Simulation summary

At the GGA-PBEsol level, NbS3SeTa (space group P3m1) shows a density of states within about 0.2 eV of the Fermi level of 0.827 states/eV per atom.
At the Stillinger-Weber (force field) level, Cd2SeTe (space group P-4m2) (+3% (001) biaxial strain) shows an energy relative to the unstrained cell of 12.16 meV/atom and a mean in-plane stress, positive in tension of 2.056 GPa.
According to DFT-LDA, CFeO2Sr (space group P4/mmm) (FM ordering) has a density of states within about 0.4 eV of the Fermi level of 0.451 states/eV per atom, a spin polarisation near the Fermi level of -24.93 % and a largest spin moment on one atom of 1.991 μB.
At the AM05 level, hexagonal TeZn (space group P63mc) shows an energy of formation of -0.41 eV/atom. In the lab, TeZn (F-43m) shows a formation enthalpy of -119.3 kJ/mol (298 K).
At the r²SCAN level, Ge2NiPt2 (space group Amm2) (under uniaxial strain of -0.5% in the [100] direction) shows a density of states within about 0.2 eV of the Fermi level of 0.414 states/eV per atom.
At the GGA-PBE level, GaInN4Sc2 (space group I-4m2) (+3% shear, axes [100] and [001]) (remark: doubtful) shows a hole mass (harmonic mean over directions) of 0.766 m_e.
According to GGA-PBEsol, Pt4GeSi3 (space group Pm) has a lattice constant a of 5.630 Å, a lattice constant b of 3.619 Å, a lattice constant c of 5.978 Å, a density of 12.78 g/cm³, a mean distance to the nearest neighbour of 2.431 Å and a β of the conventional cell of 90.14 °.
At the PET-MAD-S 1.6 (machine-learned potential) level, MgSe2Zn (space group P63mc) shows an energy of formation of -1.15 eV/atom.
At the GGA-PBEsol level, hexagonal K3Sb shows a volume of 41.9 Å³/atom. Experimentally, it has a volume of 42.02 Å³/atom (diffraction).
According to PET-OMat-S (machine-learned potential), Hg6SSe4Te (space group P3m1) has a lowest optical phonon at the zone centre (negative if imaginary) of 15.42 cm⁻¹.
According to GFN1-xTB (tight binding), 19H-CSi (space group P3m1) (+2.25% biaxial (11-20) strain at constant perpendicular cell length) has a hole mass (harmonic mean over directions) of 1.137 m_e. Measurements on CSi (6H, P63mc) find a hole mass of 1 m_e (p-type, Hall measurements).
At the GGA-PBEsol level, CoCuNi2 (space group R-3m) shows an energy of formation of 0.01 eV/atom.
At the GGA-PBEsol level, β-AlNi (+3.6% strain along the [001] axis, no transverse cell relaxation) (remark: without LO-TO splitting) shows a top optical phonon of 284 cm-1.
According to SCAN, BiK2O6Ta (space group P4/mmm) has a density of states within about 0.2 eV of the Fermi level of 0.215 states/eV per atom.
According to DFT-LDA, MgS3Zn2 (space group Cc) (+1.8% shear, axes [001] and [010]) has a hole mass (harmonic mean over directions) of 0.493 m_e, an energy relative to the unstrained cell of 0.674 meV/atom and a shear stress of 0.609 GPa.
According to MACE-MPA-0 (machine-learned potential), Ga3AlAs4 (space group Cm) (-3% biaxial strain in the (010) plane) has a volume of 22.9 Å³/atom.
According to GGA-PBEsol, HfN3TiZr (space group P3m1) (-2.4% (0001) biaxial strain) has a volume of 10.5 Å³/atom.
At the PET-OMat-S (machine-learned potential) level, R8 Ge (space group R-3) (at a pressure of 2.5 GPa) shows a volume of 20.8 Å³/atom. When Ge (Fd-3m) at ambient pressure is measured, the volume is 22.63 Å³/atom (298 K, diffraction).
According to HSE, Cl4K2Pd (space group P4/mmm) (+2.4% (100) biaxial strain) has a calculated smallest direct gap of 2.903 eV. When unstrained Cl4K2Pd (P4/mmm) is measured, the optical gap is 1.83 eV (single crystal, 8 K, optical absorption).
At the optB88-vdW+U level, HgI4Pb (space group P3m1) shows a calculated smallest direct gap of 1.476 eV.
At the r²SCAN level, a free-standing 2D crystal of BiSbSeTe2 shows an electron affinity of 4.32 eV.
At the GGA-PBEsol level, Ag3Cu3Sn2 (space group Pmm2) (-1.5% biaxial (100) strain at constant perpendicular cell length) shows a mean distance to the nearest neighbour of 2.712 Å, a shortest distance from Sn to its first shell of neighbours of 2.685 Å and a longest distance from Sn to its first shell of neighbours of 2.950 Å.
At the GGA-PBE level, Fe2O6SrZr (space group R32) shows a net moment of 0.61 μB/atom.
According to GGA-PBE, CHf4N4Zr (space group R3m) (+1% (0001) biaxial strain) has a strain normal to the (0001) plane of -0.753 %.
At the GGA-PBEsol level, O6Sr2TiZr (space group P4/mmm) shows a volume of 13.0 Å³/atom.
According to r²SCAN, Cs2PtCl6 (space group Fm-3m) (+1.5% uniaxial strain along [001]) has a static permittivity of 5.0.
According to r²SCAN, BaFeO3 (space group Pm-3m) has a net moment of 0.80 μB/atom. In experiments on it, the saturation moment per atom is 0.7 μB (cubic perovskite, powder, in a saturating field, magnetisation).
At the GGA-PBEsol level, InGa3N2As2 (space group Pm) shows a shortest distance from Ga to its first shell of neighbours of 1.973 Å and a longest distance from Ga to its first shell of neighbours of 2.054 Å.
At the GGA-PBE level, AlAs2Ga5P4 (space group P3m1) (under uniaxial strain of -1.6% in the [11-20] direction) shows a mean transverse strain of 0.323 %.
According to GGA-PBE, Al4As3Sb (space group R3m) (+1% biaxial strain in the (0001) plane) has a lattice constant a of 4.182 Å, a lattice constant c of 40.44 Å, a density of 3.695 g/cm³, a mean distance to the nearest neighbour of 2.509 Å, a shortest distance from Sb to its first shell of neighbours of 2.622 Å and a longest distance from Sb to its first shell of neighbours of 2.684 Å.
At the GGA-PBEsol level, CdSe2Zn (space group P3m1) (under uniaxial strain of -3% in the [1-100] direction) shows a lattice constant a of 4.051 Å, a lattice constant c of 6.874 Å, a density of 5.583 g/cm³, a mean distance to the nearest neighbour of 2.483 Å, a shortest distance from Cd to its first shell of neighbours of 2.593 Å and a longest distance from Cd to its first shell of neighbours of 2.622 Å.
According to PBE+D3(BJ), B1 AsGa has a volume of 18.9 Å³/atom. As measured, AsGa (F-43m) has a volume of 22.59 Å³/atom (diffraction).